With RPBE, we obtain for a (111)-oriented surface of lithium arsenide (Li3As) (Pm-3m) (4.5 Å thick layer) a VBM depth below vacuum of 4.02 eV. With LDA, we obtain for a sheet of GeTiO3 (R-3) (2 layers) a computed bandgap energy of 1.36 eV. Calculations on a sheet of WMo2S3Se3 (Cm) (1 layer) with MACE-MPA-0+D3(BJ) (machine-learned potential) yield an E_f of -0.72 eV/atom. With PBE+D4, we obtain for Bi6 Se1 Te5 (P3m1) an average volume per atom of 32.8 A^3/atom. With PBEsol, we obtain for a (010)-oriented surface of Al6 Fe1 Mo1 (C2/m) (5.5 Å thick layer) (remark: doubtful) a N(E) within ~0.2 eV of E_F of 0.937 states/eV per atom. Calculations on Au1 W1 (Pm-3m) with EAM (force field) yield an average volume per atom of 17.0 A^3/atom. Calculations on a neutral Co vacancy defect in PdCoO2 delafossite (28-atom simulation cell) with PBE yield a N(E) within ~0.4 eV of E_F of 0.535 states/eV per atom, a spin polarization near the Fermi level of -15.93 %, a total spin moment per cell of 2.232 μ_B and a largest on-site spin moment of 0.205 μ_B. Calculations on a (001)-oriented surface of theta-CuGa2 (P4/mmm) (5.8 Å thick layer) with PBEsol yield a N(E) within ~0.2 eV of E_F of 0.494 states/eV per atom. Calculations on the (010) surface of In3PAsSb (Cm) (6.6 Å film) with optB86b-vdW yield a computed minimum vertical band gap of 0.852 eV. As measured, P2 Sr1 Zn2 (P-3m1) has a = 4.1 Å (powder, Guinier X-ray diffraction). With r2SCAN, we obtain for P2 Sr1 Zn2 (P-3m1) a length of lattice vector a of 4.082 Å and a c of 7.107 Å. Calculations on Zn substituting for Ga (site 2 of 3) in Pt4AlGa7 (P-43m) (1 in 28) with PET-MAD-S 1.6 (machine-learned potential) yield a ΔE_sub of 0.24 eV. With PBEsol, we obtain for the (110) surface of SnSiO4 (C2221) (10.2 Å film) a ⟨d_NN⟩ of 1.698 Å, a slab thickness d between the centres of the outermost atoms of 7.844 Å and a shortest nearest-neighbor distance of 1.604 Å. Calculations on a neutral W vacancy defect (site 1 of 2) in monoclinic tungsten(VI) oxide (P21/c) (supercell of 32 atoms, under oxygen-rich conditions) with LDA (remark: doubtful: it includes the strain energy of another functional's geometry) yield an E_f of 2.77 eV. Calculations on a (010)-oriented surface of Nb1 O5 V1 (Cm) (9.2 Å thick layer) with r2SCAN+D3(BJ)-ATM yield an electron affinity (EA) of 4.93 eV. With PBEsol, we obtain for a (110)-oriented surface of Ga1 Li2 Pd1 (F-43m) (6.4 Å thick layer) a WF of 3.65 eV. In experiments on ZnS (phase not stated), the electron affinity is 3.9 eV (300 K). Calculations on a (10-10)-oriented surface of hexagonal zinc sulphide (6.7 Å thick layer) with PBEsol yield an electron affinity (EA) of 3.79 eV. With LDA, we obtain for a neutral Te vacancy defect (next to 3 Sb) in Hg2 Sb2 Te5 (P-3m1) (36-atom simulation cell) a N(E) within ~0.4 eV of E_F of 0.376 states/eV per atom. With PBEsol, we obtain for Hf2 O8 Ti1 Zr1 (I-4) (remark: doubtful: the cell and its end members may not have kept one structure) a ΔH_mix relative to HfZrO4 (I41/a) and HfTiO4 (I41/a) of 3.672 meV per atom. With PBE, we obtain for a neutral Ga vacancy (site 4 of 6) in Ga2NP (P3m1) (36-atom cell, from the pure elements) an E_f of 2.49 eV. Calculations on NbWC (P3m1) with PBEsol yield a Debye temperature from elastic constants of 507.5 K. Calculations on a neutral Si vacancy (site 3 of 3) in SnSi3Ge4 (P3m1) (32-atom cell) with PBE yield a N(E) within ~0.4 eV of E_F of 0.181 states/eV per atom. Calculations on an I dopant on a S site (site 1 of 4) in Mo3 Re1 S8 (Pmm2) (1/16 substitution) with PBE+D3(BJ) yield a length of lattice vector a of 3.148 Å, a unit cell dimension b of 12.87 Å, a c of 5.437 Å, a ⟨d⟩ from the doped site to its 3 NNs of 2.963 Å and a change in average atomic volume of 7.039 %. Calculations on a Zn dopant on a Sn site in Hg1 Mg6 Sn1 (P4/mmm) (1/4 substitution) with PBE yield a ΔE_sub of 0.49 eV. Calculations on a (110)-oriented surface of Co2 Cr1 (I4/mmm) (10.4 Å thick layer) with MEAM (force field) yield a surface energy γ of 1.93 J/m². With PBEsol, we obtain for a (11-20)-oriented surface of Al1 Ga2 N3 (P3m1) (7.9 Å thick layer) a ⟨d_NN⟩ of 1.873 Å, a slab thickness d between the centres of the outermost atoms of 6.463 Å and a shortest nearest-neighbor distance of 1.796 Å. Calculations on Ni3 Pt2 Ru1 (C2/m) with r2SCAN yield a N(E) within ~0.4 eV of E_F of 0.954 states/eV per atom, a spin polarization near the Fermi level of -43.01 % and a largest on-site spin moment of 1.159 μ_B. With PW91, we obtain for Ga3 N1 P2 (Cmc21) (remark: doubtful: it includes the strain energy of another functional's geometry) an E_f of -0.35 eV/atom. With PBE, we obtain for Mo1 O6 Te1 (P4/mmm) (remark: doubtful: it includes the strain energy of another functional's geometry) an E_f of -1.18 eV/atom. Measurements on bulk C (diamond, Fd-3m) find a smallest direct gap of 7.12 eV (onset of direct absorption, natural diamond, optical absorption). With HSE06@PBE, we obtain for a (111)-oriented surface of diamond (carbon) (d_slab = 10.3 Å, hydrogen termination) a computed minimum vertical band gap of 3.457 eV. Calculations on MnFeNi (P3m1) with r2SCAN (remark: doubtful: the cells may be in different spin or electronic states, so their differences needn't come from the stated change) yield a N(E) within ~0.4 eV of E_F of 1.310 states/eV per atom. Calculations on a neutral S vacancy defect (site 5 of 7) in Mo3 Re1 S7 Te1 (P3m1) (36-atom simulation cell) with r2SCAN+D3(BJ) yield a N(E) within ~0.4 eV of E_F of 0.242 states/eV per atom. With PBE+D3(BJ), we obtain for a 2D form of magnesium indium selenide (MgIn2Se4) (R-3m) (thickness 1 layer) an effective mass of electrons of 0.16 m₀.